Crystal & Space group & Case & Method & Remark & Result & measured \\
\hline
monoclinic Ta$_2$ScYO$_8$ & P2 & - & r²SCAN & doubtful & m$_e$* 1.87 m₀ & - \\
orthorhombic Nb$_2$HfC$_3$ & Immm & - & PBEsol & - & crystallographic density D$_x$ 9.753 g cm⁻³; average nearest-neighbor distance 2.241 Å; a-axis length 3.178 Å; unit cell dimension b 4.499 Å; c-axis lattice parameter 9.534 Å; mean interatomic distance between hafnium and its 6 nearest neighbouring atoms 2.259 Å & - \\
alpha-Li$_2$O(111) surface & - & 5.3 Å thick & HSE06@PBE & - & E$_{vac}$ − E$_{CBM}$ 0.96 eV & - \\
trigonal ordered Si$_{0.5}$Ge$_{0.25}$Sn$_{0.25}$ & P3m1 & - & PBE & - & volume per atom 24.9 Å³ per atom & - \\
hexagonal Co$_6$MgSi$_5$Ge & P$\bar{6}$m2 & - & r²SCAN & - & volume per atom 11.8 Å³ per atom & - \\
tetragonal PdRu & P4/mmm & - & PET-OMAD-S (machine-learned potential) & - & volume per atom 13.9 Å³ per atom & - \\
Mg16ScAl12 & I-43m & - & SCAN & doubtful: it includes the strain energy of another functional's geometry & E$_{form}$ -0.08 eV per atom & - \\
trigonal ScInCu$_2$O$_4$ & P$\bar{3}$m1 & neutral indium vacancy, periodic cell with 32 atoms & PBE+U & - & net magnetic moment of the simulation cell (spin only) 3 Bohr magnetons; largest single-site spin moment (m$_{max}$) 0.240 Bohr magnetons & - \\
orthorhombic ordered ZnS$_{0.25}$Se$_{0.25}$Te$_{0.5}$ & Amm2 & neutral tellurium vacancy, periodic cell with 32 atoms & PBE & - & mean radial displacement of the defect's first coordination shell (positive outward) -0.311 Å; maximum atomic displacement in the host lattice 1.552 Å & - \\
trigonal ordered Cd$_{0.75}$Zn$_{0.25}$Se$_{0.5}$Te$_{0.5}$ & P3m1 & neutral cadmium-on-selenium antisite defect (next to 3 Cd and 1 Zn), periodic cell with 32 atoms & HSE06@PBE & doubtful & calculated electronic gap between occupied and empty levels 0.286 eV & - \\
AlGa3As3Sb & Pmm2 & - & PBEsol & - & bulk modulus K 65 GPa & - \\
orthorhombic AlH$_3$ & Pnnm & - & MACE-MPA-0 (machine-learned potential) & - & volume per atom 9.9 Å³ per atom & volume = 9.52 Å³/atom (293 K, diffraction) \\
BiSbTe3 & Cm & sheet, 1 layer & PBEsol+D3 & - & calculated bandgap 0.85 eV & - \\
hexagonal ordered Hf$_{0.5}$Zr$_{0.5}$C(11$\bar{2}$0) surface & P$\bar{6}$m2 & 5.0 Å thick & r²SCAN & - & surface energy per unit area 3.50 J m-2 & - \\
trigonal Al$_2$InP$_3$ & P3m1 & - & r²SCAN & - & a-axis length 3.967 Å; c-axis lattice parameter 9.741 Å; crystallographic density D$_x$ 3.273 g cm⁻³; average nearest-neighbor distance 2.391 Å; shortest interatomic contact 2.351 Å & - \\
TaWMoP3 & Cm & C substituting for P (next to 1 Mo, 3 Ta and 2 W), 16.7% C & PBEsol & - & a-axis length 8.398 Å; unit cell dimension b 3.200 Å; c-axis lattice parameter 6.381 Å; average of the 6 shortest interatomic distances from the doping site 2.343 Å; relative change in mean atomic volume -4.485 % & - \\
Sc4AlInN6 & C2/m & (010) surface, 14.1 Å film & PBE & doubtful: it includes the strain energy of another functional's geometry & surface energy per unit area 2.52 J m-2 & - \\
6R-TaSe$_2$ & - & - & PBE+D3(BJ) & - & volume per atom 20.9 Å³ per atom & TaSe2 (P63/mmc): volume = 21.58 Å³/atom (diffraction) \\
Cu & Fm-3m & neutral C interstitial, 27-atom cell & PBE & - & density of electronic states g(E) within roughly 0.4 eV on either side of the Fermi level 0.306 states/eV per atom & - \\
triclinic Zn$_2$CuAs$_2$O$_8$(001) surface & P$\bar{1}$ & 12.6 Å thick & PBEsol0 & - & E$_{vac}$ − E$_{VBM}$ 9.34 eV & - \\
Heusler InAg$_2$Li & Fm$\bar{3}$m & - & MS2 & doubtful & density of electronic states g(E) within roughly 0.4 eV on either side of the Fermi level 0.297 states/eV per atom & - \\
CaMgSe2 & P4/mmm & - & LDA & - & m$_e$* 0.27 m₀ & - \\
trigonal PtSeTe(11$\bar{2}$0) surface & P3m1 & 9.8 Å thick & LDA & - & density of electronic states g(E) within roughly 0.2 eV on either side of the Fermi level 0.297 states/eV per atom & - \\
Ca2TiSnO6 & P4/mmm & - & PBE & - & volume per atom 12.6 Å³ per atom & - \\
tetragonal AlZrC$_2$ & P4/mmm & - & PBE & - & density of electronic states g(E) within roughly 0.2 eV on either side of the Fermi level 0.600 states/eV per atom; average Fermi velocity 4.499 10⁵ m/s & - \\
B2 MgSc & Pm-3m & neutral Mg vacancy, 32-atom cell, Mg-rich & PET-MAD-S 1.6 (machine-learned potential) & - & E$_{form}$ 1.62 eV & - \\
rhombohedral ZnCd$_6$S$_7$ & R3 & neutral cadmium vacancy (site 2 of 2), 28-atom host supercell, chemical potentials taken from the elemental phases & PET-OMat-S (machine-learned potential) & - & E$_{form}$ 4.04 eV & - \\
monoclinic PtNi$_7$GeSi$_3$ & Pm & - & revTPSS & doubtful: it includes the strain energy of another functional's geometry & E$_{form}$ -0.55 eV per atom & - \\
rhombohedral PdCo$_5$ & R32 & nickel dopant on a cobalt site (next to 9 Co and 3 Pd), substitution level 1/20 & PBEsol & - & density of electronic states g(E) within roughly 0.4 eV on either side of the Fermi level 0.950 states/eV per atom; spin polarisation near the Fermi level -61.71 %; net magnetic moment of the simulation cell (spin only) 33.7 Bohr magnetons; largest single-site spin moment (m$_{max}$) 1.706 Bohr magnetons & - \\
hexagonal Ru$_3$Mo & P6$_3$/mmc & vanadium dopant on a molybdenum site, 25% V substitution & r²SCAN & - & a-axis length 5.448 Å; c-axis lattice parameter 4.309 Å; average of the 12 shortest interatomic distances from the doping site 2.683 Å; relative change in mean atomic volume -0.928 % & - \\
rhombohedral ordered Ga$_{0.5}$Al$_{0.5}$As$_{0.5}$Sb$_{0.5}$ & R3m & - & PET-OMat-S (machine-learned potential) & - & volume per atom 26.7 Å³ per atom & - \\
tetragonal VTiO$_4$(100) surface & I$\bar{4}$m2 & 5.7 Å thick & PBE & - & surface energy per unit area 0.48 J m-2 & - \\